Computed values

At the PBEsol level, NaH<sub>6</sub>TeO<sub>6</sub>F (R3, no. 146) shows an average volume per atom of 9.2 Å³/atom.
According to PET-OMAD-S (machine-learned potential), InGaN<sub>2</sub> (P-4m2, no. 115) (+0.5% isotropic strain within the (001) plane) has an average volume per atom of 13.4 Å³/atom.
According to PBE, Cu<sub>4</sub>AlGa<sub>3</sub>O<sub>8</sub> (P-3m1, no. 164) has an average volume per atom of 11.1 Å³/atom.
At the LAK level, NiZn (R-3m, no. 166) shows an average volume per atom of 12.4 Å³/atom. When NiZn (Pm-3m) is measured, the volume is 12.30 Å³/atom (diffraction).
At the PET-OMAD-S (machine-learned potential) level, NbVN<sub>2</sub> (P-6, no. 174) shows an average volume per atom of 9.6 Å³/atom.
At the PBE level, Ta2WN3 (P-62m) shows an average volume per atom of 11.4 Å³/atom.
At the MACE-MPA-0 (machine-learned potential) level, Ta4Nb4SiCN4 (C222) shows an average volume per atom of 13.0 Å³/atom.
According to r2SCAN+D3(BJ), alpha-Sn (P = 0.5 GPa) has an average volume per atom of 34.3 Å³/atom. Measurements on Sn (Fd-3m) at ambient pressure find a volume of 34.19 Å³/atom (diffraction).
According to PBE, HfSnSi<sub>2</sub>O<sub>8</sub> (I-4m2, no. 119) has an average volume per atom of 11.1 Å³/atom.
According to PBEsol, RuNiSi<sub>4</sub> (R-3m, no. 166) has an average volume per atom of 14.0 Å³/atom.
According to r²SCAN, YLuTa<sub>2</sub>O<sub>8</sub> (C2, no. 5) (+1.2% isotropic strain within the (001) plane) has an average volume per atom of 12.3 Å³/atom.
According to PBEsol, w-BN (P63mc) has an average volume per atom of 5.9 Å³/atom. Experimentally, BN (F-43m) has a volume of 5.91 Å³/atom (diffraction).
According to SevenNet-0 (machine-learned potential), SnPb<sub>2</sub>SeTe<sub>2</sub> (P-3m1, no. 164) (+1.2% uniaxial deformation along [11-20]) has an average volume per atom of 32.9 Å³/atom.
According to LAK, Ba<sub>2</sub>AlTaO<sub>6</sub> (Fm-3m, no. 225) has an average volume per atom of 13.0 Å³/atom.
At the PET-MAD-S 1.6 (machine-learned potential) level, Hf<sub>2</sub>InC MAX phase shows an average volume per atom of 17.5 Å³/atom.
According to MACE-MPA-0 (machine-learned potential), VWC (Pmn2<sub>1</sub>, no. 31) (-1.6% uniaxial deformation along [100]) has an average volume per atom of 11.7 Å³/atom.